DFT results

[PBE] Cd2S3Zn (I-4m2), biaxial ε_∥ = +1.5%, (001) plane: volume = 24 Å³ per atom
[r²SCAN] wurtzite GaP (P63mc): bulk modulus = 88 GPa; vs lab value: GaP (cubic, F-43m): bulk modulus = 89 GPa
[MACE-MPA-0 (machine-learned potential)] N3NbTiZr (Imm2), biaxial ε_∥ = -0.8%, (001) plane: energy relative to the unstrained cell = 1.746 meV/atom, mean in-plane stress, positive in tension = -3.225 GPa
[MACE-MPA-0 (machine-learned potential)] Cu5Zn (P-3m1): volume = 12 Å³ per atom
[r2SCAN+D3(BJ)-ATM] KNbO3 (P4mm), uniaxial [110] strain of -1.5% (remark: doubtful): hole mass (harmonic mean over directions) = 1.484 m_e
[PBE] Co5Ge3Ni3Si (P3m1): density of states within about 0.4 eV of the Fermi level = 0.810 states/eV per atom, spin polarisation near the Fermi level = -12.30 %, largest spin moment on one atom = 0.550 μB
[PBE] HgKO2Rb (I4mm), uniaxial [001] strain of +2.4%: static dielectric constant = 8
[GW (G0W0@PBE)] Ge2SSe (P21/m), biaxial ε_∥ = +1.2%, (001) plane: theoretical band gap = 1.5 eV; vs lab value: unstrained Ge2SSe (alloy, Pnma): band gap = 1.28 eV (optical absorption)
[revPBE] IScSe2Sn (I-4m2), uniaxial [001] strain of +1%: volume = 35 Å³ per atom
[MACE-MPA-0 (machine-learned potential)] Sn2GeSi (Pmm2), +1% uniaxial strain along [001]: energy relative to the unstrained cell = 0.319 meV/atom, uniaxial stress, positive in tension = 0.361 GPa
[PET-OMat-S (machine-learned potential)] Au5Li3 (P3m1): lowest optical phonon at the zone centre (negative if imaginary) = 16.69 cm⁻¹
[r²SCAN] Ac2SnZn (Fm-3m): volume = 32 Å³ per atom
[PBE] Ge3N8Sn3 (P-6), biaxial ε_∥ = -2.4%, (0001) plane: strain normal to the (0001) plane = 0.689 %
[PBEsol] BaPtSi3 (I4mm): density of states within about 0.2 eV of the Fermi level = 0.333 states/eV per atom
[PBEsol+U] perovskite F3KNi (remark: not the ground state): largest spin moment on one atom = 1.799 μB; vs lab value: ordered moment = 2.2 μB (perovskite, for Ni)
[LDA] HfO6Pb2Zr (P4mm): hole mass (harmonic mean over directions) = 0.561 m_e
[PBEsol] Al2Ga3InN6 (R3), biaxial ε_∥ = +3%, (0001) plane: strain normal to the (0001) plane = -1.731 %
[WC] tetragonal perovskite O3PbTi: theoretical band gap = 1.7 eV
[PBE0@PBE] Br2Cl2Nb (Cm): theoretical band gap = 2.5 eV
[r²SCAN] Ge3Si5 (Cm), biaxial ε_∥ = -1.5%, (100) plane: energy relative to the unstrained cell = 6.146 meV/atom, mean in-plane stress, positive in tension = -2.918 GPa
[PBEsol] Ni3O4Zn (R-3m), biaxial ε_∥ = -1%, (0001) plane: strain normal to the (0001) plane = 1.209 %
[GW (G0W0@PBE)] AlN2Sc (R-3m): theoretical smallest direct gap = 3.886 eV
[PET-MAD-S 1.6 (machine-learned potential)] LuNbO4 (P-4m2): volume = 11 Å³ per atom
[LDA] C3Nb2Ta (Immm), biaxial ε_∥ = +2%, (001) plane: density of states within about 0.2 eV of the Fermi level = 0.344 states/eV per atom, energy relative to the unstrained cell = 18.07 meV/atom, mean in-plane stress, positive in tension = 13.07 GPa
[PBEsol] MgO4SnZn (Imma): longest distance from Zn to its first shell of neighbours = 2.178 Å
[GLLB-SC] HfLi8O6 (R-3), under uniaxial strain of +3% in the [0001] direction, other dimensions fixed: electron effective mass = 0.67 electron masses
[PET-OMat-S (machine-learned potential)] InIr (Pm-3m): volume = 17 Å³ per atom
[PBEsol] AlGa2N3 (P3m1), under uniaxial strain of +2.4% in the [0001] direction, other dimensions fixed (remark: without LO-TO splitting): highest zone-center phonon = 712 cm⁻¹
[MACE-MPA-0 (machine-learned potential)] beta-AlNi, biaxial ε_∥ = -1.5%, (001) plane: volume = 12 Å³ per atom; vs lab value: unstrained AlNi (Pm-3m): volume = 11.96 Å³/atom (diffraction)
[PBE0@PBE] MgZnO2 (R-3m), +1.5% uniaxial strain along [0001]: theoretical band gap = 4.8 eV; vs lab value: Mg0.5Zn0.5O (alloy): band gap = 4.5 eV (film, metastable solid solution)
[BLYP] BaAl4 (I4/mmm), +1.5% uniaxial strain along [001], other dimensions held: theoretical band gap = 0.0 eV
[PW91] HfSe4Si (P-4m2): density of states within about 0.2 eV of the Fermi level = 0.173 states/eV per atom